LDA run on fcc Au finished: DOS within ~0.2 eV of E_F = 0.280 states/eV per atom, average Fermi velocity = 13.46 10⁵ m/s, G_Hill = 25.07 GPa, Hill-averaged Young's modulus = 72.13 GPa, second-order elastic constant C11 = 213.5 GPa, second-order elastic constant C12 = 186.1 GPa [observed: shear modulus = 28 GPa (fcc, 293 K), Young's modulus = 74.5 GPa (polycrystal, cast), C11 = 196 GPa (single crystal), C12 = 163.8 GPa (fcc, single crystal, 298 K)]
PBE run on kalininite (Cr2ZnS4), under uniaxial strain of -0.5% in the [001] direction finished: lowest zone-center optical phonon frequency (negative if imaginary) = 122.7 cm^-1
PBEsol run on AlInN2 (space group P3m1) finished: G_Hill = 72.48 GPa, Hill-averaged Young's modulus = 189.3 GPa, second-order elastic constant C11 = 261.8 GPa, second-order elastic constant C12 = 110.9 GPa, second-order elastic constant C13 = 101.8 GPa
RPBE run on TaAlBa2O6 (space group Fm-3m) finished: lowest zone-center optical phonon frequency (negative if imaginary) = 128.5 cm^-1, mean high-frequency relative permittivity = 4.609, orientationally averaged refractive index in the long-wavelength limit = 2.147, optical birefringence (extraordinary minus ordinary) = 0.000
r2SCAN run on Sr3HfTi2O9 (space group P4/mmm), +1.2% uniaxial strain along [001] finished: CBM effective mass = 0.67 m0
PET-OMat-S (machine-learned potential) run on IrHfSi2 (space group Pmma) finished: lowest zone-center optical phonon frequency (negative if imaginary) = 21.62 cm^-1
PBEsol run on BAlNP (space group R3m), ε_biax = -1% in the (0001) plane finished: lowest zone-center optical phonon frequency (negative if imaginary) = 194.0 cm^-1, mean high-frequency relative permittivity = 7.318
rSCAN run on AlGa (space group R-3m), ε_biax = -3% in the (0001) plane (remark: doubtful) finished: average Fermi velocity = 15.03 10⁵ m/s
AM05 run on Cu3PS3 (space group R3c) finished: CBM effective mass = 0.48 m0
Stillinger-Weber (force field) run on WSe2, ultrathin sheet, in-plane strain: +0.5%, biaxial (remark: without LO-TO splitting) finished: highest-frequency Γ mode without LO–TO splitting = 364 cm^-1
PBE run on L10 FeNi finished: net magnetic moment μ = 1.59 μB/atom [observed: Fe0.5Ni0.5 (alloy, Fm-3m): saturation moment per atom = 1.69 μB (experimental value quoted from Swartzendruber et al.)]
vdW-DF-cx run on ZnCd3Te2Se2 (space group Amm2), under uniaxial strain of -2.4% in the [001] direction finished: calculated minimum direct band gap = 0.605 eV
optB88-vdW run on NbNaN2 (space group R-3m) finished: calculated energy gap = 0.94 eV
PET-OMat-S (machine-learned potential) run on Co3Rh (space group R-3m) finished: second-order elastic constant C44 = 87.71 GPa, VRH Poisson's ratio = 0.265, isotropic aggregate V_P = 5.775 km s⁻¹, polycrystalline transverse sound velocity = 3.266 km s⁻¹, Debye temperature from elastic wave velocities = 473.6 K
PBEsol run on Au3In (space group Pmmn), +0.8% uniaxial strain along [100] finished: maximum first-shell In–neighbour separation r_max = 2.974 Å, mean transverse normal strain = -0.363 %
optB86b-vdW run on Al3Co6TaTi2 (space group Pmm2), ε_biax = +1.5% in the (001) plane finished: DOS within ~0.4 eV of E_F = 0.761 states/eV per atom, spin polarisation of the electronic states near the Fermi level = 0.31 %, maximum spin magnetic moment on a single atom = 0.242 Bohr magnetons
PET-OMat-S (machine-learned potential) run on rock-salt TiC (remark: without LO-TO splitting) finished: highest-frequency Γ mode without LO–TO splitting = 467 cm^-1
PBEsol run on Ga2Hf3C4P (space group R3m) finished: cell volume per atom = 12.7 Å³ per atom
HSE06@PBE run on GaS, ultrathin sheet, ΔL/L_0 = +1.5% along the in-plane direction orthogonal to a shortest lattice vector, other dimensions clamped finished: calculated energy gap = 3.24 eV
PBE+D3(BJ) run on AgGaO2 (space group P4/mmm) (remark: doubtful) finished: DOS within ~0.2 eV of E_F = 0.206 states/eV per atom
MACE-MPA-0 (machine-learned potential) run on Sn3Ag11NiSb (space group Pm) finished: G_Hill = 17.28 GPa, Hill-averaged Young's modulus = 47.78 GPa, VRH Poisson's ratio = 0.383, isotropic aggregate V_P = 3.111 km s⁻¹, polycrystalline transverse sound velocity = 1.356 km s⁻¹, Debye temperature from elastic wave velocities = 170.8 K
LDA run on Ga3B2N5 (space group I-4m2) finished: calculated energy gap = 2.97 eV
HSE06@PBE run on PbCl2, ultrathin sheet finished: calculated energy gap = 4.01 eV
PBEsol run on BaFBr (space group P4/nmm), lattice parameters set to BaFCl values finished: CBM effective mass = 0.48 m0